First-principles data

We ran SG4 on a La_Os× center in lanthanum osmium boride (LaOs₂B₂) in Fddd, no. 70 (30 atoms/cell) and found that its electronic DOS in a window of about ±0.4 eV centered on the Fermi energy is 0.341 states/eV per atom.
We ran rev-vdW-DF2 on PdCoO₂ delafossite and found that its electronic DOS in a window of about ±0.4 eV centered on the Fermi energy is 0.307 states/eV per atom.
We ran HISS on niobium copper silicide (Nb₅Cu₄Si₄) in I4/m, no. 87 and found that its electronic DOS in a window of about ±0.4 eV centered on the Fermi energy is 0.229 states/eV per atom.
We ran DFT-PBEsol on a Hg_Au center (site 1 of 2) in Au-Ag-Cu compound Au₃Ag₁₂Cu in P4/mmm, no. 123 (1 of 6 replaced) and found that its electronic DOS in a window of about ±0.4 eV centered on the Fermi energy is 0.281 states/eV per atom.
We ran DFT-r2SCAN on a Sn_Nb× center in Heusler NbNi₂Sn (32 atoms/cell) (remark: doubtful) and found that its electronic DOS in a window of about ±0.4 eV centered on the Fermi energy is 0.549 states/eV per atom.
When copper oxide (Cu₄O₃) in I4₁/amd, no. 141 is calculated with optPBE-vdW, the electronic DOS in a window of about ±0.4 eV centered on the Fermi energy is 0.436 states/eV per atom, the electron spin polarization in an energy window around EF is 6.85 % and the largest local spin magnetic moment μ_spin is 0.274 μ_B. Experiment gives it an ordered moment of 0.46 μB (single crystal, for Cu, single-crystal neutron diffraction).
We ran r²SCAN-L on the Ti-Ta-Nb-Ir compound TiTaNbIr in F4̄3m, no. 216 and found that its electronic DOS in a window of about ±0.4 eV centered on the Fermi energy is 0.826 states/eV per atom.
When a neutral Hf vacancy in Sc4Hf3ZrN8 in R-3m (32-atom cell) is calculated with HISS, the electronic DOS in a window of about ±0.4 eV centered on the Fermi energy is 0.135 states/eV per atom.
We ran DFT-r2SCAN on Au substituting for Pt in FePtPdCu in I-4m2 (1 in 8) and found that its electronic DOS in a window of about ±0.4 eV centered on the Fermi energy is 0.413 states/eV per atom, its electron spin polarization in an energy window around EF is -41.72 %, its total magnetization of the cell is 31.54 μ_B and its largest local spin magnetic moment μ_spin is 3.461 μ_B.
When a W_Ta center in Ta-Mn compound Ta₃Mn in Pm3̄n, no. 223 (1 of 24 replaced) is calculated with DFT-HSE06, the electronic DOS in a window of about ±0.4 eV centered on the Fermi energy is 0.754 states/eV per atom.
We ran DFT-HSE06 on an Au_Al× center in Mg-Sc-Au-Al compound MgScAu₄Al₂ in R3̄m, no. 166 (32 atoms/cell) and found that its electronic DOS in a window of about ±0.4 eV centered on the Fermi energy is 0.327 states/eV per atom.
We ran DFT-PBEsol on the Pt-Ni-Al compound Pt₃Ni₄Al₇ in P4/mmm, no. 123 and found that its electronic DOS in a window of about ±0.4 eV centered on the Fermi energy is 0.413 states/eV per atom.
When V₂W₅C₂N₅ in P3m1, no. 156 is calculated with HSE12s, the electronic DOS in a window of about ±0.4 eV centered on the Fermi energy is 0.261 states/eV per atom.
We ran DFT-r2SCAN on Pt5Pd3 in P4/mmm and found that its electronic DOS in a window of about ±0.4 eV centered on the Fermi energy is 1.497 states/eV per atom.
We ran DFT (LDA) on Fe substituting for Co (site 3 of 3) in Co3NiSi4 in P4/mmm (16.7% Fe) and found that its electronic DOS in a window of about ±0.4 eV centered on the Fermi energy is 0.637 states/eV per atom, its electron spin polarization in an energy window around EF is -18.78 %, its total magnetization of the cell is 2.558 μ_B and its largest local spin magnetic moment μ_spin is 0.997 μ_B.
We ran DFT-HSE06 on Si substituting for Ga in Sc2Cu3Ga in R-3m (1 in 4) and found that its electronic DOS in a window of about ±0.4 eV centered on the Fermi energy is 0.476 states/eV per atom.
We ran HSE12s on Ge substituting for C (next to 2 Hf, 1 Mo and 3 Zr) in HfZr2MoC4 in P-1 (1 in 16) and found that its electronic DOS in a window of about ±0.4 eV centered on the Fermi energy is 0.269 states/eV per atom.
When a Rb_Ba center (10-fold site) in barium aluminum oxide (Ba₃AlO₅) in I4/mcm, no. 140 (1 of 24 replaced) is calculated with DFT-PBEsol, the electronic DOS in a window of about ±0.4 eV centered on the Fermi energy is 0.868 states/eV per atom.
We ran DFT-r2SCAN on a V_Cu× center in Mn-Cu-Zn compound MnCuZn₆ in P4/mmm, no. 123 (32 atoms/cell) and found that its electronic DOS in a window of about ±0.4 eV centered on the Fermi energy is 0.300 states/eV per atom, its electron spin polarization in an energy window around EF is -27.44 %, its total magnetization of the cell is 14.4 μ_B and its largest local spin magnetic moment μ_spin is 3.777 μ_B.
We ran r²SCAN+SOC on a neutral Se vacancy (site 2 of 3) in TaWSe3Te in Imm2 (24-atom cell) and found that its electronic DOS in a window of about ±0.4 eV centered on the Fermi energy is 0.414 states/eV per atom.
We ran DFT-HSE06 on zirconium titanium nickel silicide (ZrTi₂NiSi₄) in Pm, no. 6 and found that its electronic DOS in a window of about ±0.4 eV centered on the Fermi energy is 0.378 states/eV per atom.
When P substituting for As (next to 6 Cr and 3 Pd) in CrPdAs in P-62m (16.7% P) is calculated with DFT-HSE06, the electronic DOS in a window of about ±0.4 eV centered on the Fermi energy is 0.163 states/eV per atom, the electron spin polarization in an energy window around EF is 13.58 %, the total magnetization of the cell is 19.15 μ_B and the largest local spin magnetic moment μ_spin is 3.395 μ_B.
When a neutral Ir-on-Al antisite (4-fold site) in IrAl6Si2 in P31m (27-atom cell) is calculated with DFT-PBEsol, the electronic DOS in a window of about ±0.4 eV centered on the Fermi energy is 0.305 states/eV per atom.
When scandium gallium silicide (Sc₄Ga₃Si) in Pmm2, no. 25 is calculated with DFT-r2SCAN, the electronic DOS in a window of about ±0.4 eV centered on the Fermi energy is 0.668 states/eV per atom.